Bi2ScLaO6 (#146), Sn_Bi (site 2 of 2), substitution level 1/6 by N12-SX -> theoretical widest gap near the Fermi level 1.744 eV, theoretical gap between filled and empty levels 1.609 eV, net spin moment of the cell 1 μB, largest spin moment on one atom 0.401 μB
ordered Mg0.5Zn0.5O (#65), V_Zn⁰ (site 2 of 2), 24 atoms per supercell by LC-ωPBE (remark: doubtful: the moment doesn't fit the electron count, so bands are partly filled on this k-mesh) -> theoretical widest gap near the Fermi level 2.843 eV, theoretical gap between filled and empty levels 0.000 eV, net spin moment of the cell 1 μB, largest spin moment on one atom 0.209 μB [expt.: Mg0.5Zn0.5O (alloy, P63mc): band gap = 4.5 eV (film)]
Zn2Cd2MgSe5 (#160) by PBEsol+D3(BJ) -> theoretical widest gap near the Fermi level 0.736 eV, theoretical gap between filled and empty levels 0.736 eV
LaMoO4F (lanthanum fluoride molybdate) (#12), P_O (site 1 of 3), substitution level 1/16 by HSE06 hybrid DFT (remark: doubtful) -> theoretical widest gap near the Fermi level 1.607 eV